With PBEsol+DMFT, we obtain for PdTl$_{2}$Br$_{6}$ (#225) a calculated band-gap energy of 0.96 eV.
With r²SCAN, we obtain for a (100) slab of Ta$_{6}$CrRu (#139) (4.5 Å slab) a calculated band-gap energy of 0.00 eV.
Calculations on HfMoS$_{2}$Te$_{2}$ (#8) with DFT-LDA yield a calculated band-gap energy of 0.00 eV.
Calculations on Pb$_{4}$SnS$_{4}$Te (#160) with WC yield a calculated band-gap energy of 0.22 eV.
Calculations on Ta$_{7}$W (#115) with GGA-PBEsol yield a calculated band-gap energy of 0.00 eV.
With HSE, we obtain for a (100) slab of Y$_{3}$Te$_{2}$Se (#139) (8.4 Å slab) a calculated band-gap energy of 0.00 eV.
With HSE12s+SOC, we obtain for the (100) surface of In4GaP4Sb (Imm2) (8.4 Å film) a calculated band-gap energy of 1.17 eV.
Calculations on the (110) surface of TaNbMoMn (P4mm) (11.0 Å film) with HISS yield a calculated band-gap energy of 0.00 eV.
With HISS, we obtain for a (11$\bar{2}$0) slab of ScNbN$_{2}$ (#194) (4.6 Å slab) a calculated band-gap energy of 0.00 eV.
With HSE, we obtain for the (10-10) surface of Ca2Au6Sb (P-3m1) (11.0 Å film) a calculated band-gap energy of 0.00 eV.
Calculations on a (101) slab of BaSc$_{2}$As$_{2}$ (#139) (4.2 Å slab) with r²SCAN yield a calculated band-gap energy of 0.00 eV.
With HISS+SOC, we obtain for a thin (101)-oriented layer of Sc$_{2}$O (thickness t ≈ 12 Å) a calculated band-gap energy of 0.00 eV.
Calculations on a (0001) film of Ir4Co (about 11 Å thick ({111} on the underlying cubic axes), with Pt for the outermost Ir) with r²SCAN yield a calculated band-gap energy of 0.00 eV.
Calculations on Sr$_{4}$In$_{2}$Au$_{6}$Sn$_{3}$Ge$_{5}$ (#42) with HSE yield a calculated band-gap energy of 0.00 eV.
Calculations on a (110) slab of Ca$_{2}$Ti$_{3}$O$_{8}$ (#12) (10.4 Å slab) with r2SCAN+D3(BJ) yield a calculated band-gap energy of 3.37 eV.
With HISS, we obtain for a sheet of AcSbOSe2 (P4/nmm) (1 layer) a calculated band-gap energy of 0.48 eV.
With HISS, we obtain for a (11$\bar{2}$0) slab of SrAgP (#194) (8.7 Å slab) a calculated band-gap energy of 1.14 eV.
Calculations on a (001) slab of VSi$_{2}$O$_{6}$ (#15) (7.5 Å slab) with r2SCAN+rVV10 yield a calculated band-gap energy of 0.00 eV.
Calculations on a (010) slab of MnFe$_{5}$Al$_{6}$ (#65) (6.1 Å slab) with HSE yield a calculated band-gap energy of 0.00 eV.
With HSE, we obtain for a (101) slab of Sc$_{5}$Co$_{4}$Cu (#123) (12.0 Å slab) a calculated band-gap energy of 0.00 eV.
With r2SCAN+SOC, we obtain for Ba4La4SbAs3 (Amm2) a calculated band-gap energy of 0.00 eV.
Calculations on the (10-10) surface of KCoCl3 (P63/mmc) (11.8 Å film) with PBEsol+DMFT yield a calculated band-gap energy of 4.13 eV.
With r²SCAN, we obtain for Ga$_{8}$Sb$_{7}$P (#156) (remark: doubtful: the gap is so narrow that the bands may be crossed or inverted) a calculated band-gap energy of 0.13 eV.
Calculations on Be$_{4}$FeRu$_{3}$Si$_{4}$ (#44) with mTASK yield a calculated band-gap energy of 0.25 eV.
With r²SCAN, we obtain for Mo$_{2}$AlC (#160) a calculated band-gap energy of 0.00 eV.
When bulk Ta3Si (A15, Pm-3n) is measured, the band gap is 0 eV (a metal, no gap). With GGA-PBEsol, we obtain for a (100) slab of Ta$_{3}$Si (#82) (10.2 Å slab) a calculated band-gap energy of 0.00 eV.
In the lab, LaSe2 (P21/c) shows a band gap of 1.06 eV (film, optical transmission). Calculations on LaSe$_{2}$ (#14) with GGA-PBEsol yield a calculated band-gap energy of 0.00 eV.
Calculations on a (010) slab of MnPt$_{5}$ (#65) (11.7 Å slab) with HSE yield a calculated band-gap energy of 0.00 eV.
Calculations on a (10$\bar{1}$0) slab of NiSn$_{3}$ (#176) (12.2 Å slab) with GGA-PBEsol yield a calculated band-gap energy of 0.00 eV.
Calculations on Ca2IrPtSn4 (Amm2) with HISS+SOC yield a calculated band-gap energy of 0.00 eV.
Calculations on a (11$\bar{2}$0) slab of Ti$_{2}$SnN (#160) (6.1 Å slab) with HSE12s yield a calculated band-gap energy of 0.00 eV.
Calculations on a (110) slab of CoPtNi$_{3}$Al$_{3}$ (#99) (4.0 Å slab) with r2SCAN+rVV10 yield a calculated band-gap energy of 0.00 eV.